First-principles data

| Crystal | Space group | Case | Method | Remark | Result | experiment |
|---|---|---|---|---|---|---|
| CdTe | - | - | PBE+D3(BJ) | - | polycrystalline longitudinal sound velocity 3.149 km/s; transverse acoustic velocity v_T in polycrystalline form 1.489 km/s; Debye temperature (elastic) 152.3 K | longitudinal speed of sound 3.4 km/s (zincblende, 300 K), transverse speed of sound 1.7 km/s (zincblende, 300 K), Debye temperature 162 K |
| BeZnO2 | I-42d | (110) surface, 9.0 Å film | HSE06@PBE | - | E_vac − E_CBM 3.24 eV | - |
| PdTe2 | P-3m1 | (11-20) surface, 10.1 Å film | GGA-PBEsol | - | near-Fermi-level density of states (DOS, window half-width ≈ 0.2 eV) 0.491 states/eV per atom | - |
| Ca2CuO2Br2 | I4/mmm, tetragonal | sheet, 2 layers | PBE+D3(BJ) | - | electron work function 5.47 eV | - |
| KNO3 phase IV | Pnma, orthorhombic | (0 1 0) surface, 7.9 Å film | PBEsol+D3 | - | ionization potential 5.81 eV | - |
| B20 NiSi | - | (0 0 1) surface, 8.9 Å film | r²SCAN | - | electron work function 4.79 eV | NiSi (Pnma): work function 4.82 eV |
| GaAl4N5 | C2/m, monoclinic | (1 0 0) surface, 16.8 Å film | DFT-LDA | doubtful: it includes the strain energy of another functional's geometry | specific surface energy 4.33 J/m^2 | - |
| InAlPSb | Pmm2 | - | PET-OMat-S (machine-learned potential) | - | E_f -0.23 eV atom⁻¹ | - |
| rock-salt BaS | Fm-3m | (110) surface, 13.7 Å film | PBE+D3(BJ) | - | calculated bandgap energy 1.86 eV | bulk BaS (NaCl type, Fm-3m): band gap 3.81 eV (single crystal, 2 K, indirect, X conduction band to Γ valence band) |
| NbW3S8 | Cm, monoclinic | sheet, 2 layers | DFT-LDA | - | near-Fermi-level density of states (DOS, window half-width ≈ 0.2 eV) 0.301 states/eV per atom | - |
| MgCdSn2O6 | R3 | neutral Cd-on-Mg antisite, 40-atom cell | HSEsol | - | calculated largest gap near E_F 3.236 eV; calculated energy gap between occupied and unoccupied states 3.236 eV | - |
| Ca2ZnCdO4 | P-42m, tetragonal | - | GGA-PBE | - | E_f -1.97 eV atom⁻¹ | - |
| GaAl4P5 | R3m, rhombohedral | (11-20) surface, 7.8 Å film | GGA-PBE | - | E_vac − E_CBM 4.30 eV | - |
| alpha-CsCl | Pm-3m | (110) surface, 14.4 Å film | revPBE | - | E_vac − E_CBM 0.88 eV | - |
| AlVC2 | P63mc, hexagonal | (11-20) surface, 6.6 Å film | GGA-PBEsol | - | average distance from each atom to its closest neighbor 1.873 angstrom; z_max − z_min of the slab's atomic positions 5.243 angstrom; shortest interatomic distance d_min 1.814 angstrom | - |
| β-Ti3Au | Pm-3n | Li substituting for Au, 1 in 8 | DFT-LDA | - | near-Fermi-level density of states (DOS, window half-width ≈ 0.4 eV) 1.209 states/eV per atom | - |
| GaBP2 | R3m, rhombohedral | (11-20) surface, 7.0 Å film | GGA-PBE | - | ionization potential 5.28 eV | - |
| GaP | - | (1 1 0) surface, 15.4 Å film | PBE+D3 | - | E_vac − E_CBM 4.24 eV | electron affinity 3.74 eV ((110) face, photoemission ionisation energy less the band gap) |
| Sr2AsF | P4/mmm, tetragonal | neutral As vacancy (VAs), under -3% of biaxial strain in the (001) plane (on the ordered crystal's own axes), 32-atom cell | GGA-PBEsol | - | calculated energy gap between occupied and unoccupied states 0.000 eV | - |
| PbBr2 | Cmce | sheet, 1 layer | r2SCAN+rVV10 | - | ionization potential 7.28 eV | - |
| SnSi2Ge3 | P3m1 | neutral Ge-on-Si antisite (site 2 of 2), 24-atom cell | GGA-PBE | - | near-Fermi-level density of states (DOS, window half-width ≈ 0.4 eV) 0.082 states/eV per atom | - |
| WMoSe4 | P-6m2 | neutral Se vacancy (next to 3 Mo), 24-atom cell, from the pure elements | SevenNet-0+D3(BJ) (machine-learned potential) | - | formation energy E_f 2.98 eV | - |
| AlN | - | (11-20) surface, 6.2 Å film | revPBE | - | ionization potential 5.72 eV | AlN (P63mc): ionisation energy 9.5 eV (air-exposed epitaxial film, unchanged after sputter and anneal, synchrotron ARUPS) |
| skutterudite LaRu4P12 | - | substitutional Ni impurity at the Ru site (NiRu), 1 in 8 | vdW-DF-C09 | - | near-Fermi-level density of states (DOS, window half-width ≈ 0.4 eV) 0.148 states/eV per atom | - |